DFT results

crystal	space group	system	functional	remark	result	experiment
zirconium monoarsenide (ZrAs)	R3m, no. 160	-	HSE03+SOC	-	DOS within ~0.2 eV of EF 0.197 states/eV per atom; Fermi velocity averaged over the Fermi surface 3.316 10⁵ m/s	-
ScAgCuSn	F-43m, no. 216	-	HSE	-	DOS within ~0.2 eV of EF 0.279 states/eV per atom; Fermi velocity averaged over the Fermi surface 8.609 10⁵ m/s; VRH shear modulus G 27.72 GPa; modulus of elasticity (Hill average) 75.80 GPa; second-order elastic constant C11 108.6 GPa; second-order elastic constant C12 88.42 GPa	-
PbB2ZrO6	R-3, no. 148	-	TASK	doubtful	effective mass of electrons 1.62 mₑ	-
ordered Cd0.2Zn0.8O	I4/mmm, no. 139	-	HSE	-	volume 10.5 Å³/atom	-
LiLuNiSn	F-43m, no. 216	-	DFT-LDA	-	heat of formation -0.66 eV per atom	-
Sc3Ru3Ge2Si	P-62m, no. 189	-	r²SCAN	-	heat of formation -0.97 eV per atom	-
In2GaAlP4	P3m1, no. 156	-	PBEsol0	-	calculated minimum vertical band gap 2.133 eV	-
Ti2WCu	P4/mmm, no. 123	-	DFT-LDA	-	DOS within ~0.2 eV of EF 0.920 states/eV per atom; Fermi velocity averaged over the Fermi surface 3.446 10⁵ m/s	-
ordered W0.75Mo0.25N	Pm, no. 6	-	GGA-PBEsol	-	heat of formation -0.23 eV per atom	-
MgSiO3	C2/m	-	GW (G0W0@r2SCAN)	-	calculated Eg 7.77 eV	MgSiO3 (enstatite, Pbca): band gap = 8.8 eV (300 K, normal-incidence specular reflectance)
Ba2CN2BrCl	Cm	-	WC	-	ΔE_mix vs. C2/m Ba2CN2Br2 and C2/m Ba2CN2Cl2 5.7 meV atom⁻¹	-
WRuNi2	P4/mmm	-	MS-B86bl	-	volume 12.5 Å³/atom	-
Pd7In	I4/mmm, no. 139	+2% uniaxial strain along [100]	GFN1-xTB (tight binding)	-	lowest optical phonon frequency at Γ (imaginary shown as negative) 72.55 1/cm	-
BaSr3I4Br4	Pm	-	r2SCANh	doubtful: it includes the strain energy of another functional's geometry	ΔE_mix vs. Pnma BaIBr and Pnma SrIBr 3.821 meV atom⁻¹	-
ZnAc2O4	I4/mmm, no. 139	-	r²SCAN	-	effective mass of electrons 0.49 mₑ	-
PdSnF6	R-3, no. 148	-0.75% biaxial strain in the (0001) plane	GGA-PBEsol	without LO-TO splitting	highest Γ-point phonon frequency 509 1/cm	-
CdHg2Zn2Te5	I-4m2, no. 119	-	GGA-PBEsol	without LO-TO splitting	highest Γ-point phonon frequency 179 1/cm	-
Ta2CuRuNi2Ga2	C222, no. 21	-	GGA-PBEsol	-	Debye temperature from elastic wave velocities 316.9 K	-
KLiPdF6	P312, no. 149	-	GGA-PBEsol	without LO-TO splitting	highest Γ-point phonon frequency 599 1/cm	-
LiCoBr4	I-4, no. 82	-	GGA-PBEsol	-	heat of formation -0.77 eV per atom	-
Cs4Na4PoTe3	I4mm, no. 107	-	PET-MAD-S 1.6 (machine-learned potential)	-	heat of formation -1.22 eV per atom	-
silver hexathiohypodiphosphate (Ag2PS3)	Imm2, no. 44	-	SG4	-	heat of formation -0.10 eV per atom	-
CuSn2	Fm-3m, no. 225	-	HSE	-	lowest optical phonon frequency at Γ (imaginary shown as negative) 106.8 1/cm	-
Cu2HgPbSe4	I-42m, no. 121	-	DFT-LDA	-	lowest optical phonon frequency at Γ (imaginary shown as negative) 40.80 1/cm	-
ordered InAs0.25Sb0.75	Pmm2, no. 25	-	r²SCAN	-	first-shell Sb bond distance (max.) 2.853 Å	-
Y3NiAl5	P-62m	-	SCAN	-	volume 19.9 Å³/atom	-
zinc-blende ZnS	-	+1% uniaxial strain along [001]	r2SCAN+D4	without LO-TO splitting	highest Γ-point phonon frequency 279 1/cm	unstrained ZnS (F-43m): highest zone-centre phonon = 277 cm⁻¹ (Raman scattering at room temperature)
TaRu3	I4/mmm, no. 139	on the lattice of WRu3	r²SCAN	-	room-temperature resistivity 15.3 micro-ohm cm	-
Y2CrN	R-3m	-	SevenNet-l3i5 (machine-learned potential)	-	lowest optical phonon frequency at Γ (imaginary shown as negative) 104.2 1/cm	-
BaMgAu2Ga2	P-3m1, no. 164	-	HSE	-	DOS within ~0.2 eV of EF 0.375 states/eV per atom	-
Sc3GaO	Pm-3m, no. 221	-	rMS-RPBEl	-	volume 16.9 Å³/atom	-
Cd2Zn2Se3Te	Pm, no. 6	-	LAK	-	calculated Eg 1.50 eV	-